PtSrO3 (space group Imma) (under biaxial strain of +1% in the (100) plane) was studied in HSE06, where its lattice parameter a equals 5.446 Å, its b-axis lattice constant equals 7.941 Å, its lattice constant c equals 5.757 Å, its ρ_calc equals 8.822 g/cm3, its mean NN distance equals 2.108 Å and its minimum first-shell coordination distance d_min of Pt equals 2.028 Å. Within rSCAN, AlGaBP3 (space group P3m1) (under biaxial strain of +1.5% in the (0001) plane) is found to have a cell volume per atom of 18 Å³ per atom. Within r²SCAN, GaZn2Nb (space group P4/mmm) is found to have an electronic density of states near the Fermi level (within about 0.2 eV) of 0.196 states/eV per atom and an average vF of 7.984 10⁵ m/s. Within PBEsol, CuPdV2S4 (space group P-3m1) is found to have a cell volume per atom of 15 Å³ per atom. AlIrRuHf (space group F-43m) (+2% [111] uniaxial strain) was studied in vdW-DF2, where its cell volume per atom equals 17 Å³ per atom. TaNbAsP (space group Pc) (+1% biaxial strain in the (010) plane) was studied in r²SCAN, where its first-shell P bond distance (max.) equals 2.631 Å and its relative change in the (010) interplanar spacing equals -0.428 %. Within PET-OMat-S (machine-learned potential), SnAuSb2 (space group Cmmm) is found to have a cell volume per atom of 27 Å³ per atom. Within MS1, PdNi2S4 (space group Cmmm) is found to have a cell volume per atom of 16 Å³ per atom. AlFe2Zr2 (space group Immm) (+3% [100] uniaxial strain) was studied in EAM (force field), where its cell volume per atom equals 17 Å³ per atom. Within mBEEF, LiSn2I5 (space group C2) (+1% uniaxial strain along [100]) (remark: doubtful: the cell may not be fully relaxed) is found to have a strain energy of -0.040 meV atom⁻¹. IrNbSi (space group F-43m) was studied in PBEsol (remark: doubtful), where its orientationally averaged effective hole mass (harmonic average) equals 0.379 m_0. V2SiMoC4 (space group P3m1) (under biaxial strain of -1% in the (0001) plane) was studied in HSE06, where its electronic density of states near the Fermi level (within about 0.2 eV) equals 0.304 states/eV per atom, its strain energy equals 2.477 meV atom⁻¹ and its average in-plane stress (tensile positive) equals -3.285 GPa. Within r²SCAN, Al3Ga2InSb6 (space group P3m1) (under biaxial strain of +1% in the (11-20) plane) is found to have a strain energy of 2.096 meV atom⁻¹ and an average in-plane stress (tensile positive) of 1.099 GPa. Al2GaB2Sb5 (space group R3m) (-1.5% [0001] uniaxial strain) was studied in r²SCAN, where its strain energy equals 2.428 meV atom⁻¹ and its uniaxial stress (+ tensile, − compressive) equals -2.106 GPa. hexagonal cadmium sulphide (+3% [0001] uniaxial strain, lateral dimensions fixed) was studied in optB88-vdW, where its theoretical bandgap energy equals 0.9 eV. In experiments on unstrained CdS (greenockite, P63mc), the band gap is 2.4 eV. Within r2SCAN+rVV10, NiS6F2 (space group C2/m) is found to have a lattice parameter a of 7.797 Å, a b-axis lattice constant of 11.21 Å, a lattice constant c of 4.045 Å, a ρ_calc of 2.865 g/cm3, a mean NN distance of 1.963 Å and an angle between the a and c axes of the conventional cell of 108.6 °. AlSe (space group R3m) was studied in rev-vdW-DF2, where its lowest q = 0 optical phonon frequency ν_opt (minus sign if imaginary) equals 62.39 cm^-1, its average lattice thermal conductivity at 300 K equals 20.02 W m⁻¹ K⁻¹, its 300 K lattice thermal conductivity (LTC) transverse to the c axis equals 29.10 W m⁻¹ K⁻¹, its c-axis κ_lat at 300 K equals 1.857 W m⁻¹ K⁻¹ and its average lattice thermal conductivity of the isotopically pure crystal at 300 K equals 22.46 W m⁻¹ K⁻¹. ZrCo2Ge2 (space group I4/mmm) (under biaxial strain of +0.8% in the (110) plane) was studied in r2SCAN+rVV10, where its theoretical bandgap energy equals 0.0 eV. La2BaSe3 (space group P-3m1) (+3.6% shear deformation between [11-20] and [0001]) was studied in r²SCAN, where its lowest q = 0 optical phonon frequency ν_opt (minus sign if imaginary) equals 67.24 cm^-1. TaP (tantalum phosphide) (space group I41md) (under biaxial strain of +0.8% in the (001) plane) was studied in vdW-DF2 (remark: without LO-TO splitting), where its maximum zone-center phonon frequency (no LO-TO splitting) equals 379 cm^-1. As measured, unstrained TaP (non-centrosymmetric body-centred tetragonal (NbAs type), I41md) has a highest zone-centre phonon of 410.9 cm⁻¹ (single crystal, 300 K, polarized micro-Raman). Within r²SCAN, In2NiPd (space group P4/mmm) is found to have a room-temperature resistivity of 10 micro-ohm cm. Within MACE-MPA-0 (machine-learned potential), ordered Cd0.25Zn0.75Te (space group Pm) is found to have a cell volume per atom of 32 Å³ per atom. ZrLi2I6 (space group R-3) was studied in LDA, where its cell volume per atom equals 31 Å³ per atom. ScGaRb2O4 (space group P2/m) was studied in r²SCAN, where its effective mass of electrons equals 0.37 m_0.